α-B (+0.8% strain applied along the [11-20] axis) was studied in HSE03 (remark: doubtful), where its electron effective mass m* equals 1.22 m_e. In the lab, unstrained B (β-rhombohedral, R-3m) shows an electron mass of 4.5 m_e. Within mBEEF, uranium palladium arsenide (UPdAs2) (P4/nmm) is found to have a DOS within ~0.4 eV of EF of 1.399 states/eV per atom and a highest spin moment of any atom of 1.780 μB. In the lab, it shows an ordered moment of 1.69 μB (for U, at 8.7 K, by neutron diffraction). Within GGA-PBEsol, Cd6SnSSe6 (R3m) (same cell size and shape as Pb6SnSSe6) (remark: doubtful: a control may not isolate what it is meant to, or may not be quite as described) is found to have a DOS within ~0.4 eV of EF of 0.072 states/eV per atom. WTi2Al3 (Amm2) (-1.2% uniaxial strain along [001]) was studied in GGA-PBEsol, where its DOS within ~0.2 eV of EF equals 0.693 states/eV per atom, its total energy per atom referenced to zero strain equals 0.889 meV atom⁻¹ and its stress along the uniaxial loading direction (positive for tension) equals -1.390 GPa. Within HSE, AlB2-type TaB2 (P6/mmm) (remark: doubtful: it includes the strain energy of another functional's geometry) is found to have a ΔHf of -0.7 eV atom⁻¹. Measurements on TaB2 (P6/mmm) find a formation enthalpy of -209.2 kJ/mol (298 K). Within HSE, Na3TaSeTe3 (R3m) is found to have a theoretical band gap Eg of 1.4 eV. Ti2Ru2CoCuAl2 (P-4m2) (P-4m2 order with 67% unlike pairs) was studied in SOGGA, where its average volume per atom equals 13 Å3/atom. Ge5S2SeTe2 (C2/m) was studied in r²SCAN, where its average volume per atom equals 23 Å3/atom. BiSb3P4Se4 (P1) was studied in rVV10, where its VRH shear modulus G equals 11.13 GPa, its polycrystalline Young's modulus (Hill) equals 28.36 GPa and its Poisson's ratio (Hill) equals 0.274. Within GGA-PBEsol, the Pt-Fe-Ni compound Pt12FeNi2 (I4/m) is found to have a D_calc of 19.48 g/cm3, a nearest-neighbor distance averaged over all atoms of 2.689 Å, a length of lattice vector a of 6.085 Å, a c-axis lattice parameter of 11.57 Å and a Fe-site bond length averaged over the 12 nearest neighbours of 2.714 Å. Within HSE, In6GaAs6Sb (R3m) (+2.4% biaxial strain in the (0001) plane) is found to have a theoretical band gap Eg of 0.0 eV. Within PBEsol+D3, In2TeSe (P3m1) is found to have an average volume per atom of 31 Å3/atom. Zr2Pt2Se5Te3 (P3m1) was studied in OFR2 (remark: doubtful: it includes the strain energy of another functional's geometry), where its ΔHf equals -0.9 eV atom⁻¹. Within HSE, Ti2BiAs (R-3m) is found to have a frequency of the lowest Γ-point optical mode (negative values denote imaginary frequencies) of 112.8 cm-1. Within r²SCAN, BaOsSbO6 (P312) is found to have a net magnetic moment μ of 0.3 μB/atom. SbGa3Se4Te2 (Cm) was studied in r²SCAN, where its length of lattice vector a equals 13.48 Å, its b-axis lattice constant equals 3.986 Å, its c-axis lattice parameter equals 12.96 Å, its D_calc equals 5.009 g/cm3, its nearest-neighbor distance averaged over all atoms equals 2.462 Å and its cell angle beta (conventional cell) equals 120.8 degrees. HfPt2Se4Te2 (Cm) (-1% (001) biaxial strain) was studied in HSE06+D3(BJ), where its theoretical band gap Eg equals 0.4 eV. Within GGA-PBEsol, LiAlSe2 (Aem2) is found to have a compression modulus of 38 GPa. Within GGA-PBEsol, Li4OBr2 (I4/mmm) (+1% (110) biaxial strain) is found to have a theoretical direct band gap of 4.691 eV. barium manganese zinc fluoride (BaMnZnF6) (P312) was studied in HSE, where its highest spin moment of any atom equals 4.645 μB. Within PET-OMat-S (machine-learned potential), the Hf-Pt-Au compound Hf5Pt4Au (P4/mmm) is found to have a VRH shear modulus G of 27.06 GPa, a polycrystalline Young's modulus (Hill) of 77.12 GPa, a single-crystal elastic constant C11 of 198.4 GPa, a single-crystal elastic constant C12 of 157.2 GPa, a single-crystal elastic constant C13 of 159.5 GPa and a single-crystal elastic constant C33 of 192.7 GPa. Within vdW-DF, Zr2STe3 (Pm) (same cell size and shape as Ti2STe3) is found to have a DOS within ~0.2 eV of EF of 0.309 states/eV per atom. Within LDA, MgAl2GeO6 (P-3m1) (-2.4% biaxial strain in (0001), no Poisson relaxation) is found to have a total energy per atom referenced to zero strain of 17.75 meV atom⁻¹ and a mean in-plane stress (negative in compression) of -12.11 GPa. Within r²SCAN, the Hf-W-Al-Ga compound Hf2WAl2Ga (C2/m) (shear strain of +4.5% between the [001] and [010] directions) is found to have a DOS within ~0.2 eV of EF of 0.552 states/eV per atom, a total energy per atom referenced to zero strain of 10.06 meV atom⁻¹ and a shear stress τ of 4.148 GPa.